Formula & Space group & Case & Theory & Remark & Result & expt. \\
\hline
Si2N2O & Cmc21 & -3% biaxial strain in the (001) plane & DFT (LDA) & - & longest N–X distance (X = first-shell neighbor) 1.711 angstrom; strain perpendicular to the (001) plane 0.447 % & - \\
CdHgTe2 & R3m & -0.5% uniaxial strain along [1-100] & Stillinger-Weber (force field) & - & V/N 33.8 Å3/atom & - \\
Mg3SSeTe & P3m1 & under uniaxial strain of -1% in the [11-20] direction & DFT-PBE & - & average lateral strain 0.317 % & - \\
LuNbO$_{4}$ & #115 & - & MS2 & - & calculated direct gap E$_{g}$,dir 2.260 eV & - \\
O$_{5}$V$_{2}$ & #139 & - & DFT-PBEsol & - & DOS within ~0.2 eV of E$_{F}$ 0.291 states/eV per atom & - \\
MoO$_{9}$W$_{2}$ & #164 & +2.4% biaxial strain in the (11-20) plane & HSE06@PBE & - & calculated electronic band gap 1.97 eV & - \\
MnO & #166 & - & DFT-PBE & doubtful: it includes the strain energy of another functional's geometry & E$_{f}$ -1.55 eV atom⁻¹ & MnO (manganosite, Fm-3m): formation enthalpy = -385.22 kJ/mol (298 K, calorimetry) \\
SSe$_{3}$TeZn$_{5}$ & #44 & +3% biaxial strain in the (001) plane & hybrid DFT (HSE06) & - & calculated electronic band gap 2.23 eV & - \\
HfN$_{2}$Nb & #141 & - & MS2 & - & DOS within ~0.2 eV of E$_{F}$ 0.444 states/eV per atom & - \\
MgZn2O3 & P63mc & - & DFT-PBE & - & cell length a 3.292 angstrom; length of lattice vector c 15.71 angstrom; theoretical density 4.572 g/cm3; mean distance to the closest neighbouring atom 1.997 angstrom & - \\
Ba$_{2}$FeO$_{6}$Ta & #123 & - & DFT-PBEsol & - & V/N 13.3 Å3/atom & - \\
As$_{2}$In$_{5}$P$_{3}$ & #160 & - & AM05 & - & V/N 26.6 Å3/atom & - \\
tetragonal PSn & - & -3% biaxial strain in the (001) plane & WC & - & V/N 21.1 Å3/atom & - \\
C$_{3}$Ti$_{4}$ & #160 & - & MACE-MPA-0 (machine-learned potential) & - & V/N 11.7 Å3/atom & - \\
alpha-Ga$_{2}$O$_{3}$ & - & -1% biaxial strain in the (0001) plane & DFT-PBE & - & average electron effective mass 0.22 mₑ & Ga2O3 (alpha (corundum, rhombohedral), R-3c): electron mass = 0.316 m_e (film, along c, infrared ellipsometry) \\
NbPtSe$_{4}$ & #10 & at 1 GPa & optB88-vdW & - & DOS within ~0.2 eV of E$_{F}$ 0.619 states/eV per atom & - \\
BNbO$_{4}$ & #141 & - & PET-MAD-S 1.6 (machine-learned potential) & - & V/N 8.9 Å3/atom & volume = 8.81 Å³/atom (diffraction) \\
B$_{2}$CoFe & #119 & - & PET-OMat-S (machine-learned potential) & - & V/N 7.9 Å3/atom & - \\
AlAsGaN & #26 & - & DFT-PBE & - & V/N 16.4 Å3/atom & - \\
vacancy-ordered double perovskite Cs$_{2}$I$_{6}$Te & - & - & TASK & - & calculated electronic band gap 1.85 eV & optical gap = 1.59 eV (UV-vis reflectance) \\
InN & #216 & - & r²SCAN+rVV10 & - & bulk modulus B$_{0}$ 142 GPa & InN (wurtzite, P63mc): bulk modulus = 125.5 GPa (X-ray diffraction) \\
As$_{3}$Ga$_{4}$P & #121 & on the lattice of In4PAs3 & DFT-PBE & - & calculated electronic band gap 0.00 eV & As3Ga4P (alloy, F-43m): band gap = 1.72 eV (film, photoluminescence) \\
Ag$_{3}$BrH$_{5}$Li$_{3}$ & #156 & - & SevenNet-l3i5 (machine-learned potential) & doubtful: it relaxed to a cell whose proportions differ from the given one's by over 8% & lowest optical phonon frequency at Γ (imaginary shown as negative) -305.4 cm^-1 & - \\
MgO$_{2}$Zn & #166 & - & DFT (LDA) & doubtful: it includes the strain energy of another functional's geometry & relative energy E$_{rel}$ (reference: P$\bar{3}$m1 ordering) -2.268 meV per atom & - \\
CoFe$_{2}$Ni & #123 & - & MACE-MPA-0 (machine-learned potential) & - & Voigt–Reuss–Hill shear modulus 59.95 GPa; E$_{Hill}$ 162.0 GPa; elastic modulus C$_{11}$ 208.2 GPa; elastic modulus C$_{12}$ 182.8 GPa; elastic modulus C$_{13}$ 162.4 GPa; elastic modulus C$_{33}$ 205.2 GPa & - \\
PbSi4Ge5 & I-4m2 & +2% biaxial strain in the (001) plane, other dimensions held & DFT-PBE & - & DOS within ~0.2 eV of E$_{F}$ 0.066 states/eV per atom; E$_{strain}$ 8.363 meV per atom; average in-plane stress (tensile positive) 2.674 GPa & - \\
LiNPb & #131 & - & r²SCAN+rVV10 & - & DOS within ~0.2 eV of E$_{F}$ 0.217 states/eV per atom & - \\
BiBr$_{6}$CuK$_{2}$ & #225 & at 1 GPa & RPBE & - & lowest optical phonon frequency at Γ (imaginary shown as negative) -43.52 cm^-1 & - \\
orthorhombic BaI$_{2}$ & #62 & - & HSE06@PBE & - & calculated electronic band gap 4.40 eV & - \\
HfO$_{9}$Pb$_{3}$Ti$_{2}$ & #123 & - & DFT (r2SCAN) & doubtful: it includes the strain energy of another functional's geometry & E$_{f}$ -2.65 eV atom⁻¹ & - \\
SrAlSn & P-6m2 & on the lattice of SrAlGe & DFT-PBEsol & - & DOS within ~0.2 eV of E$_{F}$ 0.387 states/eV per atom; mean carrier speed at the Fermi energy 6.197 10⁵ m/s & - \\
ZnSnO3 & R32 & - & DFT-PBE & - & calculated electronic band gap 0.99 eV & ZnSnO3 (phase not stated): band gap = 3.5 eV (1e+20 carriers per cm³) \\